Simulation summary

SevenNet-l3i5+D3(BJ) (machine-learned potential) predicts that GaAl4P5 (I-4) has a bulk modulus B of 92 GPa.

PET-OMAD-S (machine-learned potential) predicts that Ba3SrAg8As8 (I4/mmm) has an average volume per atom of 22.4 Å³/atom.

PBE gives the (100) surface of WGeSi (I4mm) (8.1 Å film) (remark: doubtful: it includes the strain energy of another functional's geometry) a surface energy per unit area of 2.23 J/m2.

r2SCAN gives tetragonal AlPt₃ (I4/mcm, #140) a lattice parameter a of 5.474 Å and a c of 7.888 Å.

PBE predicts that orthorhombic Al₈NiTiPt₂Co₄ (Imm2, #44) has a theoretical E_g of 0.00 eV.

HSE06 gives a neutral Pb vacancy in a sheet of PbGeS3 (20-atom cell) (remark: doubtful) an electron affinity χ of 5.18 eV.

PET-OMAD-S (machine-learned potential) gives a neutral missing titanium atom (next to 1 C and 5 N) in monoclinic Ti₅CN₄ (C2/m, #12) (30-atom cell, from the pure elements) a ΔE_f of 4.45 eV.

SevenNet-0 (machine-learned potential) gives Hg substituting for Al in GaAlN2 (C222) (under -0.5% of biaxial strain in the (110) plane ({100} on the underlying cubic axes), 1 in 8) a substitution energy of 6.51 eV.

BLYP gives a neutral missing zinc atom in rhombohedral Al₃GaZn₂O₈ (R-3m, #166) (28-atom cell) a theoretical largest energy gap near the Fermi level of 3.000 eV and a theoretical energy gap between occupied and unoccupied states of 0.000 eV.

PBEsol predicts that a (010) slab of sinoite (Si₂N₂O) (8.3 Å film) has a mean nearest-neighbor separation of 1.649 Å, a slab thickness between the outermost nuclei of 6.965 Å and a smallest interatomic separation of 1.610 Å.

PBEsol gives a neutral missing tin atom in rhombohedral GeSnSSe (R3m, #160) (28-atom cell) a theoretical largest energy gap near the Fermi level of 0.211 eV and a theoretical energy gap between occupied and unoccupied states of 0.000 eV.

PBE predicts that the (110) surface of rutile SnO2 (P42/mnm) (16.8 Å film) (remark: doubtful: it includes the strain energy of another functional's geometry) has a surface energy per unit area of 0.99 J/m2.

As measured, SnS (Pnma) has an electron affinity of 3.65 eV (single crystal, 300 K, XPS and IPES). optB88-vdW gives a 2D sheet of α-SnS (Pnma, #62) (1 layer) (remark: doubtful) an electron affinity χ of 3.70 eV.

PBE predicts that Co substituting for Na (5-fold site) in NaBiTeSe (P3m1) (1 in 8) has a lattice parameter a of 5.166 Å, a c of 13.20 Å, a ⟨d⟩ from the doped site to its 5 NNs of 2.701 Å and a change in cell volume per atom of -1.886 %.

PW91 gives indium incorporated on the zinc sublattice in tetragonal Al₂ZnO₄ (I4₁/amd, #141) (1 in 4) (remark: doubtful: it includes the strain energy of another functional's geometry) a substitution energy of 2.87 eV.

optB86b-vdW predicts that a neutral missing zirconium atom in rhombohedral TaZrC₂ (R-3m, #166) (28-atom cell, from the pure elements) (remark: doubtful: it includes the strain energy of another functional's geometry) has a ΔE_f of 6.39 eV.

PBEsol predicts that the (100) surface of Al3PSb2 (Imm2) (10.5 Å film) has an electron affinity χ of 4.54 eV.

r2SCAN+rVV10 gives sulfur incorporated on the chlorine sublattice in orthorhombic LiCl (Immm, #71) (under +1.5% of biaxial strain in the (110) plane, 1 in 27) a substitution energy of 3.39 eV.

PBEsol gives rhombohedral ZrZnO₃(11-20) surface (R3c, #161) (5.3 Å film) a mean nearest-neighbor separation of 1.951 Å, a slab thickness between the outermost nuclei of 4.601 Å and a smallest interatomic separation of 1.840 Å.

optB88-vdW gives a neutral missing selenium atom in orthorhombic Pb₃SSe₂ (Immm, #71) (30-atom cell) (remark: doubtful) a theoretical largest energy gap near the Fermi level of 0.410 eV and a theoretical energy gap between occupied and unoccupied states of 0.410 eV.

In the lab, GeSe (Pnma) shows a band gap of 1.0 eV (single crystal, optical absorption). HSE06 gives rhombohedral GeSe a theoretical E_g of 0.67 eV.

PBEsol gives a neutral missing lithium atom (next to 4 Ag and 4 Li) in cubic AlAgLi₂ (F-43m, #216) (32-atom cell) a density of states within about 0.4 eV of the Fermi energy of 0.341 states/eV per atom.

Measurements on VSi2 (P6222) find a work function of 3.2 eV (298 K). PBE predicts that C40 VSi₂(0001) surface (P6₄22, #181) (8.5 Å film) has a work function φ of 4.12 eV.

When TiO2 (rutile, P42/mnm) is measured, the mean surface energy is 2.2 J/m² (anhydrous surface). LDA predicts that TiO₂-II(100) surface (6.8 Å film) has a surface energy per unit area of 1.63 J/m2.

PBE predicts that monoclinic SiGe (C2/m, #12) has a theoretical E_g^dir of 0.643 eV.

LDA gives a sheet of BiSbSeTe2 (R3m) (3 layers) (remark: doubtful) an electron affinity χ of 4.77 eV.

PBEsol gives a neutral missing nitrogen atom (next to 3 Ga and 1 In) in trigonal AlGaInN₃ (P3m1, #156) (24-atom cell) a mean radial displacement of the defect's first coordination shell (positive outward) of -0.060 Å and a largest displacement of a host atom of 0.289 Å.

PBE predicts that monoclinic CdPdHf₄(100) surface (C2/m, #12) (11.8 Å film) has a work function φ of 3.93 eV.

PBE predicts that rhombohedral Bi₂AgCoY₂(11-20) surface (R3m, #160) (7.0 Å film) (remark: doubtful: it includes the strain energy of another functional's geometry) has a surface energy per unit area of 0.85 J/m2.

PBEsol gives a (10-10) slab of GaAs (about 10 Å thick, with N for the outermost As) an electron affinity χ of 4.73 eV.

HSE06 gives trigonal MoWSe₂Te₂ (P3m1, #156) a theoretical largest energy gap near the Fermi level of 1.149 eV and a theoretical energy gap between occupied and unoccupied states of 1.149 eV.

PBE gives hexagonal MnSb(11-20) surface (P6₃/mmc, #194) (4.0 Å film) a density of states within about 0.4 eV of the Fermi energy of 0.609 states/eV per atom, a near-E_F spin polarization of -8.72 % and a largest atomic spin magnetic moment of 3.592 Bohr magnetons.